When O3-NaRhO2 is calculated with HSE06@PBE, the calculated smallest direct gap is 3.271 eV. As measured, it has a band gap of 1.8 eV (298 K, UV-vis diffuse reflectance).

When rhombohedral Na2ClBr (space group #166) is calculated with SevenNet-0 (machine-learned potential), the volume is 25 Å³ per atom.

We ran WC on Sr3WO6 (space group R-3) and found that its electron effective mass is 1.26 electron masses.

When trigonal V2SSe2 (space group #164) (at 1 GPa) is calculated with PBE+D3(BJ), the volume is 21 Å³ per atom.

When TaNb3Si2C6 (space group P3m1) is calculated with PBEsol, the calculated band gap is 0.0 eV.

When monoclinic HfZrCN (space group #11) is calculated with PBEsol, the density of states within about 0.2 eV of the Fermi level is 0.254 states/eV per atom.

We ran revPBE+D3(BJ) on ZnSe (space group P4/nmm) (-3% biaxial strain in the (001) plane) and found that its volume is 20 Å³ per atom. In the lab, unstrained ZnSe (F-43m) shows a volume of 22.76 Å³/atom (diffraction).

We ran PBE on cubic yttrium manganese arsenide (YMn4As12) (space group #204) and found that its formation energy is -0.3 eV per atom.